First-principles data

MoAg (P21/m), (010) surface, 12.3 Å film / PBE (remark: doubtful: it includes the strain energy of another functional's geometry) / specific surface energy 1.72 J/m2
CsI, (001) film, about 8 Å thick, with K for the outermost Cs / r2SCAN / IP 5.93 eV
Al2NP (P3m1), (11-20)-oriented surface, 3.5 Å film / HSE06 / electron affinity 2.80 eV
zircon LuVO4, (110)-oriented surface, 4.9 Å film / PBEsol / specific surface energy 0.84 J/m2
Ga2Te3 (R-3m), (11-20)-oriented surface, 8.1 Å film / PET-OMAD-S (machine-learned potential) / specific surface energy 0.21 J/m2
zinc blende AlP, (110)-oriented surface, 9.7 Å film / PBEsol / specific surface energy 1.00 J/m2
L12 Mg3Sn / revPBE+D3(BJ) (remark: doubtful: it includes the strain energy of another functional's geometry) / formation energy from the elements -0.15 eV/atom
BiSbSe2Te (R3m), sheet, 1 layer / r2SCAN+rVV10 / calculated E_gap 1.13 eV [measured: bulk BiSbSe2Te (phase not stated): band gap 0.3 eV (single crystal, approximate, bulk gap of topological insulator)]
MnCr2O4 (F-43m), neutral V_Cr defect, 28-atom cell / PBE+U / net μ_spin per cell 18 μ_B / largest on-site spin moment 4.493 μ_B
BaCo2As2 (I4/mmm) / WC / near-Fermi-level density of states (DOS, window half-width ≈ 0.2 eV) 0.871 states/eV per atom / spin polarisation near the Fermi level 26.71 % / largest on-site spin moment 0.335 μ_B
KInS2 (R-3m) / PBE / lattice parameter along the a axis 3.937 Å / c 21.98 Å [measured: a = 3.875, c = 21.794 Å (α-NaFeO2 type, normal conditions, quenched high-pressure phase)]
Sr2HfSnO6 (Pmna) / PBEsol / cell volume per atom 13.4 Å3/atom
1T-TiSe2, atomically thin sheet, 4 layers / optB88-vdW / vacuum work function 5.65 eV
Sr2H2ClBr (P4mm), neutral Br_Cl defect, 24-atom cell / PBE / calculated largest gap near E_F 3.700 eV / calculated E_gap (HOMO-LUMO) 3.700 eV
HfN (P63/mmc), (10-10)-oriented surface, 5.4 Å film / LDA / vacuum work function 3.47 eV [measured: HfN (Fm-3m): work function 3.7 eV]
InTe (P63/mmc), sheet, 1 layer / LDA / hole eff. mass (directional harmonic avg.) 3.233 mₑ
TiHfCN (R3m), neutral Hf_Ti defect, 28-atom cell, from the pure elements / MS2 (remark: doubtful: it includes the strain energy of another functional's geometry) / formation enthalpy -0.19 eV
rhombohedral WS2, atomically thin sheet, 2 layers / PBE0@PBE (remark: doubtful) / IP 5.79 eV [measured: WS2 (R3m): ionisation energy 5.74 eV (film, 1 layer)]
ZnHg3S2Te2 (P3m1) / Stillinger-Weber (force field) / shear modulus (VRH average) 18.58 GPa / Young's modulus (Voigt–Reuss–Hill average) 50.14 GPa / elastic stiffness constant C11 77.02 GPa / elastic stiffness constant C12 43.15 GPa / elastic stiffness constant C13 42.05 GPa / elastic stiffness constant C33 91.91 GPa
GaAl3B2As6 (Cm) / WC / hole eff. mass (directional harmonic avg.) 0.196 mₑ
ScGa2AlN4 (P3m1) / MACE-MPA-0 (machine-learned potential) / cell volume per atom 12.1 Å3/atom
CdHgSSe (R3m), As_Se defect, 1 in 7 / PBE+D3 (remark: doubtful) / net μ_spin per cell 0.288 μ_B / largest on-site spin moment 0.103 μ_B
Cd2P3Cl (C2/c), (001)-oriented surface, 3.8 Å film / PBE / mean nearest-neighbor separation 2.370 Å / distance between the top and bottom atomic planes of the slab 2.354 Å / minimum nearest-neighbour distance 2.189 Å
Au2Cu (P-3m1), neutral V_Au defect, 27-atom cell / PBE (remark: doubtful) / near-Fermi-level density of states (DOS, window half-width ≈ 0.4 eV) 0.334 states/eV per atom
TaP (P-6m2) / RPBE (remark: doubtful: it includes the strain energy of another functional's geometry) / formation energy from the elements -0.89 eV/atom
Bi2VSbO8 (P-1) / SevenNet-0 (machine-learned potential) / θ_D from elastic constants 373.6 K
Bi5SbTe5Se (P3m1) / PBE+D4 / cell volume per atom 32.4 Å3/atom
InGa3Te2Se2 (P3m1), neutral Ga_i defect, 32-atom cell / vdW-DF-C09 / calculated largest gap near E_F 0.364 eV / calculated E_gap (HOMO-LUMO) 0.000 eV
chalcopyrite CdGeP2, (110)-oriented surface, 8.1 Å film / revPBE (remark: doubtful: it includes the strain energy of another functional's geometry) / specific surface energy 0.52 J/m2
B1 PbTe, (001)-oriented surface, 12.9 Å film / TPSS (remark: doubtful: the k-points may have missed a band edge, or a crossing of bands) / electron affinity 3.36 eV [measured: PbTe (Fm-3m): electron affinity 4.7 eV]
W3MoS4Se4 (P1), neutral V_Se defect (site 4 of 4), 24-atom cell, from the pure elements / PBE+D3(BJ) / formation enthalpy 2.94 eV
rock salt SnSe, (001)-oriented surface, 8.9 Å film / HSE06 (remark: doubtful: the step to a band edge, which was taken from another method's bands, may not hold here) / IP 4.22 eV [measured: SnSe (orthorhombic (GeS-type, Pnma)): ionisation energy 4.92 eV ((100) face, XPS secondary cut-off)]